Simulation summary

We ran DFT-PBEsol on Rh₅Zn (#123) (+0.8% isotropic strain within the (001) plane) (remark: without LO-TO splitting) and found that its highest Γ-point phonon frequency is 243 cm-1. We ran DFT (r2SCAN) on Ti₆Nb₄CoPd (#139) (+0.5% isotropic strain within the (110) plane) and found that its atomic volume is 16.4 Å³ per atom. We ran PET-MAD-S 1.6 (machine-learned potential) on ordered In₀.₇₅Ga₀.₂₅Sb (#215) and found that its E_f is -0.23 eV/atom. We ran HSE06+D3(BJ) on CdSn3O4 (Amm2) (+1% biaxial strain in the (001) plane) and found that its lowest zone-centre optic mode frequency (negative when imaginary) is 77.01 cm-1. We ran DFT-PBEsol on NbVB₂ (#38) and found that its E_f is -0.83 eV/atom. We ran DFT-PBEsol on SrMg2AsBi (P3m1) (remark: without LO-TO splitting) and found that its highest Γ-point phonon frequency is 252 cm-1. We ran DFT-PBEsol on ZnPd2Cu (Fm-3m) and found that its density of electronic states g(E) within roughly 0.2 eV on either side of the Fermi level is 0.173 states/eV per atom and its mean magnitude of the group velocity on the Fermi surface is 9.590 10⁵ m/s. When BaSn₂Te₃ (#164) is calculated with hybrid DFT (HSE06), the calculated E_gap is 1.14 eV. When AgBPbO₄ (#82) is calculated with MACE-MPA-0 (machine-learned potential), the E_f is -1.31 eV/atom. We ran DFT (r2SCAN) on La₂Ag₃Cu (#8) and found that its Cu-site bond length averaged over the 10 nearest neighbours is 3.077 Å. When Sn9Si (R3m) (+1% biaxial strain in the (0001) plane) is calculated with DFT-PBEsol, the density of electronic states g(E) within roughly 0.2 eV on either side of the Fermi level is 0.077 states/eV per atom, the energy relative to the unstrained structure is 1.920 meV per atom and the average in-plane stress (tensile positive) is 0.910 GPa. When MgZn₂O₃ (#44) is calculated with DFT-PBEsol, the atomic volume is 11.8 Å³ per atom. We ran DFT-PBEsol on Ga₃Al₃B₂Sb₈ (#160) (remark: without LO-TO splitting) and found that its highest Γ-point phonon frequency is 561 cm-1. Experimentally, Ni2Si (P63/mmc) has a volume of 10.51 Å³/atom (diffraction). We ran LAK on Ni2Si (Fm-3m) and found that its atomic volume is 12.6 Å³ per atom. When Rb₂Ag₂ThO₄ (#12) is calculated with r²SCAN+D4 (remark: without LO-TO splitting), the highest Γ-point phonon frequency is 629 cm-1. We ran WC on LiYS₂ (#141) and found that its E_f is -2.02 eV/atom. We ran PBEsol+D3(BJ) on LiCaTeI (#160) and found that its atomic volume is 36.7 Å³ per atom. We ran MACE-MPA-0 (machine-learned potential) on Pt₃Si₂ (#166) and found that its stiffness matrix element C11 is 216.6 GPa, its stiffness matrix element C12 is 193.5 GPa, its stiffness matrix element C13 is 108.8 GPa, its stiffness matrix element C33 is 249.0 GPa and its stiffness matrix element C44 is -117.5 GPa. When CuCd₂GaSe₄ (#82) (-3.6% biaxial strain parallel to (110), zero out-of-plane strain) is calculated with hybrid DFT (HSE06), the lowest zone-centre optic mode frequency (negative when imaginary) is 41.04 cm-1. When Ga₂AlP₃ (#119) (+3% isotropic strain within the (001) plane) is calculated with GFN1-xTB (tight binding), the energy relative to the unstrained structure is 11.98 meV per atom and the average in-plane stress (tensile positive) is 2.808 GPa. We ran PET-OMat-S (machine-learned potential) on CuNiH₃ (#221) and found that its GH is 44.67 GPa, its VRH Young's modulus is 120.8 GPa, its stiffness matrix element C11 is 245.9 GPa, its stiffness matrix element C12 is 81.89 GPa, its stiffness matrix element C44 is 29.01 GPa and its Poisson's ratio (Voigt–Reuss–Hill average) is 0.352. When unstrained C (diamond, Fd-3m) is measured, the band gap is 5.33 eV (indirect). We ran MS0 on cubic diamond (C) ([111] axis strained uniaxially by +2.4%) and found that its calculated E_gap is 4.98 eV. We ran PET-OMat-S+D3(BJ) (machine-learned potential) on YVS₄ (#2) and found that its E_f is -1.33 eV/atom. We ran DFT-PBEsol on half-Heusler ZrPdGe (remark: without LO-TO splitting) and found that its highest Γ-point phonon frequency is 220 cm-1.